Simulation summary

Bi3SbTe6 in Cm, No. 8; PBE+D3(BJ); a: 7.549 angstrom; lattice parameter b: 4.359 angstrom; lattice constant c: 20.29 angstrom
tetragonal SrTiO3, (100) face, 11.0 Å film; MACE-MPA-0 (machine-learned potential); specific surface energy: 0.88 J/m^2
TaNb2VC3 in R3m; DFT (PBE); mean density of states in a window of roughly ±0.4 eV centred on EF: 0.432 states/eV per atom
6R-CaGe2, neutral Ca_i center, 24-atom cell, Ca-rich; DFT (PBEsol) (remark: doubtful); formation energy E_f: 1.71 eV
FeRhSi in P-62m, No. 189; SevenNet-l3i5 (machine-learned potential); C44: 64.79 GPa; highest Γ-point phonon frequency of the simulation cell: 406.6 cm^-1; VRH Poisson's ratio: 0.372; longitudinal wave velocity of the polycrystalline aggregate: 5.427 km/s; aggregate shear-wave velocity VS: 2.452 km/s; Debye temperature from elastic wave velocities: 345.1 K
pyrite-type ZnSe2 in Pa-3, (110) surface, 9.0 Å film; PBE+D3(BJ); ionization potential: 5.22 eV
ZrNF in P21/c, (001) surface, 10.6 Å film; HSE06@PBE; CBM depth below vacuum: 1.22 eV
ordered CdSe0.2Te0.8 in Cm, No. 8; HSE06@PBE; computed largest eigenvalue gap in the neighborhood of the Fermi level: 1.090 eV; computed HOMO-LUMO energy gap ΔEHL: 1.090 eV; vs experiment: CdSe0.2Te0.8 (alloy, F-43m): band gap 1.43 eV (photoluminescence)
La, (0001) surface slab, about 9 Å thick, with Sc for the outermost La; DFT (PBE); vacuum work function: 3.28 eV
demicheleite-(Br) (BiSBr) in Pnma, Hf substituting for Bi, 1 in 8; r²SCAN+D3(BJ); a: 7.997 angstrom; lattice parameter b: 4.033 angstrom; lattice constant c: 10.08 angstrom; mean dopant–neighbour distance over the 5 closest atoms: 2.652 angstrom; relative change in volume per atom: -1.402 %
In2AlPSb2 in Imm2, No. 44, (010) face, 11.0 Å film; DFT (PBE); computed smallest valence-to-conduction band gap at the same k-point: 0.381 eV
Li2MnCoAs2 in P-4m2, No. 115; DFT (PBE) (remark: doubtful); volume: 15.1 Å³ per atom
Y4P2Se2S in P-42m, No. 111; DFT (PBE); bulk modulus B0: 43 GPa
AgInBi in Imm2, (100) surface, 6.4 Å film; DFT (PBEsol); mean distance to the closest neighbouring atom: 2.879 angstrom; slab thickness between the outermost nuclei: 6.138 angstrom; minimum interatomic distance: 2.811 angstrom
famatinite Cu3SbS4 in I-42m, Si substituting for Sb, 1 in 4; DFT (PBEsol); ΔE_sub: -1.67 eV
YInN2 in I4_1/amd, No. 141, (001) face, 7.0 Å film; HSE06 hybrid DFT (remark: doubtful: the step to a band edge, which was taken from another method's bands, may not hold here); computed smallest valence-to-conduction band gap at the same k-point: 0.866 eV
rock-salt HfN in Fm-3m, No. 225, (110) face, 7.9 Å film; DFT (PBE); mean density of states in a window of roughly ±0.2 eV centred on EF: 0.586 states/eV per atom
ordered W0.5Mo0.5S1.25Se0.75 in P3m1, No. 156; DFT-LDA; computed largest eigenvalue gap in the neighborhood of the Fermi level: 0.439 eV; computed HOMO-LUMO energy gap ΔEHL: 0.439 eV
Sb2SSeTe in R3m, No. 160, two-dimensional (2D) nanosheet, 2 layers; HSE06@PBE; computed energy gap: 0.57 eV
InGaO3 in P1, No. 1, Hg_Ga center (4-fold site), 1 in 6; DFT (PBEsol); total magnetic moment per cell: 0.988 μB; highest spin moment of any atom: 0.088 μB
MgO, (110) surface slab, about 7 Å thick; DFT (PBE); computed smallest valence-to-conduction band gap at the same k-point: 1.929 eV
diamond (C), P_C center, 1 in 54; DFT-LDA (remark: doubtful); total magnetic moment per cell: 0.000 μB; highest spin moment of any atom: 0.000 μB
Zr2TaNbN4 in P-6m2, neutral Ta-on-Nb antisite, 32-atom cell; DFT (PBE); average nearest-neighbor outward relaxation at the defect site: -0.013 angstrom; largest displacement of a host atom: 0.014 angstrom
ZrN in Immm, No. 71; WC; mean density of states in a window of roughly ±0.4 eV centred on EF: 0.333 states/eV per atom
tetragonal LaC2, (110) face, 11.0 Å film; PET-MAD-S 1.6 (machine-learned potential); specific surface energy: 0.61 J/m^2
PtPdSi2 in Pmn2_1, No. 31, (100) face, 3.6 Å film; DFT (PBE) (remark: doubtful: it includes the strain energy of another functional's geometry); specific surface energy: 1.14 J/m^2
ordered AlAs0.5Sb0.5 in P3m1, No. 156; PET-OMAD-S (machine-learned potential); VRH shear modulus G: 29.38 GPa; E_VRH: 75.21 GPa; C11: 96.88 GPa; C12: 39.69 GPa; C13: 31.26 GPa; C33: 115.0 GPa
MoSeTe in P6_3mc, No. 186, two-dimensional (2D) nanosheet, 1 layer; HSE06@PBE (remark: doubtful); ionization potential: 5.61 eV
B3PAsSb in P3m1; revPBE+D3(BJ); computed energy gap: 0.45 eV
NiSi in Pmmn; vdW-DF2 (remark: doubtful: it relaxed to a cell whose proportions differ from the given one's by over 8%); volume: 12.7 Å³ per atom; vs experiment: NiSi (Pnma): volume 12.15 Å³/atom (diffraction)
PtCoSi4 in R-3m, No. 166, (11-20) face, 7.7 Å film; DFT (PBE); vacuum work function: 5.12 eV
Hf2CN in R-3m, No. 166, (10-10) face, 5.5 Å film; PW91 (remark: doubtful: it includes the strain energy of another functional's geometry); specific surface energy: 3.45 J/m^2